DFT results

Formula & Symmetry & System & Functional & Remark & Result & observed \\
\hline
LiH$_2$N & P-42$_1$m & - & PBE+D3 & - & calculated energy gap 3.94 eV & - \\
AlZnMn$_2$ & P4/mmm & - & LDA & - & electronic DOS in a window of about ±0.2 eV centered on the Fermi energy 0.745 states/eV per atom; mean Fermi speed 3.525 10⁵ m/s; DOS spin polarization near E$_F$ -36.16 %; maximum local spin moment 2.344 Bohr magnetons & - \\
AlGaInP$_3$ & P3m1 & - & PW91 & - & calculated energy gap 1.10 eV & - \\
NiFe$_2$ & P-3m1 & - & rSCAN & - & electronic DOS in a window of about ±0.2 eV centered on the Fermi energy 0.922 states/eV per atom; mean Fermi speed 3.213 10⁵ m/s; DOS spin polarization near E$_F$ -71.04 %; maximum local spin moment 2.855 Bohr magnetons & - \\
YSn2Pb & P4/mmm & - & PET-OMat-S (machine-learned potential) & - & average volume per atom 27.3 Å3/atom & - \\
Ag$_2$Sb$_8$O$_{21}$ & C2/m & - & LAK & - & electronic DOS in a window of about ±0.4 eV centered on the Fermi energy 0.152 states/eV per atom & - \\
NbCu$_4$Li$_3$O$_8$ & C2/m & +1.2% uniaxial strain along [001] & MACE-MPA-0 (machine-learned potential) & - & average volume per atom 10.1 Å3/atom & - \\
Bi2Te3 & R-3m & +1% biaxial strain in the (0001) plane & LDA & doubtful: the gap is so narrow that the bands may be crossed or inverted & calculated energy gap 0.14 eV & unstrained Bi2Te3 (rhombohedral tetradymite, R-3m): band gap = 0.15 eV (spectroscopy) \\
NiPdPt$_2$Si$_4$ & Pm & -1% biaxial strain in the (010) plane & AM05 & - & calculated energy gap 0.00 eV & - \\
AgScO2 & I41/amd & - & MACE-MPA-0+D3(BJ) (machine-learned potential) & - & lowest optical phonon frequency at Γ (imaginary shown as negative) -25.94 cm⁻¹ & - \\
ZrCo$_2$Si$_6$ & P-3m1 & - & GGA-PBEsol & - & electronic DOS in a window of about ±0.2 eV centered on the Fermi energy 0.299 states/eV per atom & - \\
ordered CoRuSi$_{0.5}$Ge$_{0.5}$ & P-6m2 & at 4 GPa & revPBE & - & electronic DOS in a window of about ±0.2 eV centered on the Fermi energy 1.385 states/eV per atom; maximum local spin moment 0.000 Bohr magnetons & - \\
ordered Zn$_{0.5}$Cd$_{0.5}$GeO$_3$ & R3 & at 10 GPa & PET-MAD-S 1.6 (machine-learned potential) & - & average volume per atom 10.0 Å3/atom & - \\
HfSiO4 & Ima2 & -0.5% uniaxial strain along [100] & AM05 & doubtful & harmonic average of the effective mass of holes over crystal directions 2.027 m_0 & - \\
ordered In$_{0.4}$Ga$_{0.2}$Al$_{0.4}$Sb & Cm & -3% biaxial strain in the (001) plane & optB88-vdW & - & average electron effective mass 0.03 m_0 & - \\
ordered Ba$_2$ZnAs$_{0.5}$P$_{0.5}$Bi & Cm & - & GGA-PBE & - & lattice constant a 15.61 Å; lattice parameter b 6.886 Å; lattice parameter c 7.134 Å; theoretical density 5.832 g/cm³; average nearest-neighbour interatomic distance 2.937 Å; β angle of the conventional unit cell 116.6 degrees & - \\
fluorite-type cobalt disilicide & Fm-3m & +1.6% biaxial strain in the (001) plane & MACE-MPA-0 (machine-learned potential) & without LO-TO splitting & top zone-centre optical mode 333 cm⁻¹ & - \\
Lu$_2$YLaO$_6$ & Pm & - & revPBE & - & average electron effective mass 0.63 m_0 & - \\
antiperovskite SnCo$_3$C & - & -1.2% biaxial strain in the (001) plane & r²SCAN & - & electronic DOS in a window of about ±0.2 eV centered on the Fermi energy 0.394 states/eV per atom; DOS spin polarization near E$_F$ -38.54 %; maximum local spin moment 1.026 Bohr magnetons & - \\
Cu3TaAs2I2 & Cmm2 & at 3 GPa & PET-MAD-S 1.6 (machine-learned potential) & without LO-TO splitting & top zone-centre optical mode 285 cm⁻¹ & - \\
Sr2MnBiO6 & Fm-3m & - & GGA-PBEsol & - & E$_{form}$ -2.07 eV atom⁻¹ & - \\
Sc$_3$YLa$_2$O$_9$ & P-3m1 & on the lattice of La2YAl3O9 & GGA-PBE & - & calculated energy gap 2.53 eV & - \\
SnMgSi$_2$O$_7$ & C2 & - & GGA-PBEsol & - & average volume per atom 11.4 Å3/atom & - \\
Ag$_2$SrAs$_2$ & P4/nmm & on the lattice of SrPt2As2 & GGA-PBE & doubtful & electronic DOS in a window of about ±0.2 eV centered on the Fermi energy 0.372 states/eV per atom & - \\